crystal & space group & experimental value & theory & cell volume per atom [Å^3/atom] \\
\hline
tetraberyllium boride & No. 87 & Be4B (P4/nmm): volume = 8.00 Å³/atom (diffraction) & r2SCAN meta-GGA & 7.5 \\